r²SCAN gives Hf2Zr2CN3 [Imm2] (remark: doubtful: it includes the strain energy of another functional's geometry) a formation energy from the elements of -1.82 eV atom⁻¹. PET-OMat-S (machine-learned potential) gives Mn2STe [R-3m] a softest optical mode frequency at q = 0 (negative if unstable) of 92.64 cm⁻¹. GW (G₀W₀@PBE) predicts that InGaAlP3 [P3m1] (-2.25% strain along the [1-100] axis, no transverse cell relaxation) has a theoretical bandgap energy of 1.69 eV. PBE gives YScTa2O8 [P2] (+1.6% biaxial strain in the (001) plane) (remark: doubtful) a directionally averaged hole effective mass (harmonic mean) of 2.641 m_0. PBE predicts that TaZrCN [P3m1] has a mean atomic volume of 12.0 Å³/atom. PET-OMat-S (machine-learned potential) gives Sn5SiGe6 [P3m1] ((11-20) biaxial strain, ε = +1%) a strain energy of 1.685 meV atom⁻¹ and an average in-plane normal stress (+ tensile, − compressive) of 0.944 GPa. PBEsol gives Ag2GaAlO4 [P-3m1] a me* of 0.40 m_0. PBEsol gives Ti2InN MAX phase (uniaxial [11-20] strain of -1.5%) an average DOS within approximately ±0.2 eV of the Fermi level of 0.523 states/eV per atom, a strain energy of 2.213 meV atom⁻¹ and a σ_uniaxial (tensile > 0) of -3.466 GPa. rigid-ion Morse (force field) predicts that double perovskite Ca2TiSiO6 has a mean atomic volume of 10.5 Å³/atom. In experiments on it, the volume is 10.17 Å³/atom (diffraction). PBEsol gives ordered Sn0.5Ge0.5Se [Pm] a lattice parameter a of 4.175 angstrom, a length of lattice vector b of 4.062 angstrom, a c of 5.848 angstrom, a density ρ of 5.851 g/cm³, a mean nearest-neighbour distance of 2.701 angstrom and a β (conventional cell) of 91.23 °. PET-OMAD-S (machine-learned potential) predicts that willemite-II Si3N4 [I-43d] (+1% uniaxial strain along [111]) (remark: without LO-TO splitting) has a top zone-centre optical mode of 905 cm⁻¹. When unstrained Si3N4 (beta, P63/m) is measured, the highest zone-centre phonon is 1045 cm⁻¹ (ceramic, 300 K, micro-Raman). MACE-MPA-0 (machine-learned potential) gives CsPbBr3 [I4/mcm] a mean atomic volume of 42.3 Å³/atom. In experiments on CsPbBr3 (Pnma), the volume is 39.83 Å³/atom (diffraction). PBE gives GeSn7 [P-43m] a softest optical mode frequency at q = 0 (negative if unstable) of 39.39 cm⁻¹. WC gives Fe2CoNi [P4/mmm] an average DOS within approximately ±0.2 eV of the Fermi level of 1.176 states/eV per atom, an average vF of 2.393 10⁵ m/s, a spin polarization near EF of -74.87 % and a maximum site-projected spin moment of 2.655 Bohr magnetons. rVV10 predicts that ordered Sn0.5Ge0.5S [Pm] has a directionally averaged hole effective mass (harmonic mean) of 0.529 m_0. PBEsol predicts that L10 NiFe (+1.5% strain along the [100] axis, no transverse cell relaxation) has a magnetic moment of 1.59 μB per atom. In the lab, unstrained Fe0.5Ni0.5 (alloy, Fm-3m) shows a saturation moment per atom of 1.69 μB (experimental value quoted from Swartzendruber et al.). r2SCAN+D3(BJ) predicts that Ta2WMoS8 [Cm] has a mean atomic volume of 18.7 Å³/atom. CHGNet 0.3.0 (machine-learned potential) predicts that a two-dimensional crystal of VSe2 has an average in-plane Young's modulus of the sheet of 36.75 N/m. r²SCAN predicts that HfZr3W2N6 [P-3m1] (remark: doubtful: it includes the strain energy of another functional's geometry) has a formation energy from the elements of -1.09 eV atom⁻¹. PBE gives Cs2Au2I3Cl3 [Fmm2] a directionally averaged hole effective mass (harmonic mean) of 0.194 m_0. r²SCAN gives Nb2Ti6Si7Ge [Pmmm] a longest Si–neighbour distance in the first coordination sphere of 2.965 angstrom. PBE predicts that HgScF4 [R-3m] has a theoretical bandgap energy of 0.00 eV. PBE gives Zn2TiSnO6 [C2/m] a formation energy from the elements of -1.92 eV atom⁻¹. rev-vdW-DF2 gives FeCl2 [C2/m] (remark: not the ground state) a mean Fe-site bond distance (CN = 6) of 2.454 angstrom. LDA gives Mg2SnPBr3 [P4/mmm] a mean atomic volume of 24.3 Å³/atom. PBEsol predicts that SrZr3O6 [P4/mmm] has a formation energy from the elements of -2.78 eV atom⁻¹. r²SCAN gives LaSc2RuO6 [R3] (+6.75% shear strain between [0001] and [1-100]) a magnetic moment of 0.10 μB per atom. MACE-MPA-0 (machine-learned potential) gives ordered MgS0.8Se0.2 [R3m] a Voigt–Reuss–Hill shear modulus of 18.53 GPa, a VRH Young's modulus of 49.91 GPa, a c11 of 85.24 GPa, a c12 of 41.75 GPa, a c13 of 36.23 GPa and a c33 of 90.66 GPa. r²SCAN gives ZnIn2O4 [Pnma] (uniaxial [100] strain of +2.4%) a theoretical bandgap energy of 1.12 eV. PBE+D3(BJ) predicts that NbMoN2Cl2 [P-6m2] has an average DOS within approximately ±0.2 eV of the Fermi level of 0.831 states/eV per atom. PBEsol predicts that γ'-MoC (at the lattice parameters of MoN) has an average DOS within approximately ±0.2 eV of the Fermi level of 0.325 states/eV per atom. r²SCAN gives ZrTaTi2Si4 [Pmmm] an average DOS within approximately ±0.2 eV of the Fermi level of 0.486 states/eV per atom.